First-principles data

Au1 Sb1 Sr1 in P-6m2, hexagonal, +1.6% uniaxial strain along [11-20] | PBEsol | computed band-gap energy: 0.00 eV
TaSe2 (tantalum diselenide) in R-3m, rhombohedral | HISS | computed band-gap energy: 0.00 eV; vs experiment: TaSe2 (P63/mmc): band gap = 0 eV (a metal, no gap)
K1 Rh1 Se2 in P-3m1, trigonal | r2SCAN+D3(BJ)-ATM | computed band-gap energy: 1.10 eV
La3As2Se in C2/m | HSEsol+SOC | computed band-gap energy: 0.00 eV
Eu4 Pd1 Pt1 in C2/m, monoclinic | HISS | computed band-gap energy: 0.00 eV
Br4 Cd1 Cl2 Ir1 Rb1 in C2, monoclinic | HSE06 | computed band-gap energy: 3.37 eV
C3 Ge1 Si2 in Cm, monoclinic, +2% biaxial strain in the (001) plane, other dimensions held | GFN1-xTB (tight binding) | computed band-gap energy: 1.27 eV
As1 Cu2 Si1 Sr1 in I4mm, tetragonal, on the lattice of SrPd2SiAs | HSE12s | computed band-gap energy: 0.00 eV